Within vdW-DF3-opt2, Rb2CdF2Cl2 in I4/mmm (under an applied pressure of 1.5 GPa) is found to have an atomic volume of 22.5 A^3/atom.
Within DFT (PBEsol), Sc3RuPt2 in P4/mmm is found to have a resistivity ρ at 300 K of 8.3 μΩ·cm.
Within rev-vdW-DF2, B1 ZnO is found to have an atomic volume of 10.0 A^3/atom. In the lab, ZnO (P63mc) shows a volume of 11.90 Å³/atom (293 K, diffraction).
Within DFT (PBEsol), SnPbGe3Si3 in Pm (-1% biaxial strain in the (001) plane) is found to have an electronic DOS in a window of about ±0.2 eV centered on the Fermi energy of 0.089 states/eV per atom, a strain energy Es of 1.971 meV per atom and a half-trace of the in-plane stress tensor (compression negative) of -1.241 GPa.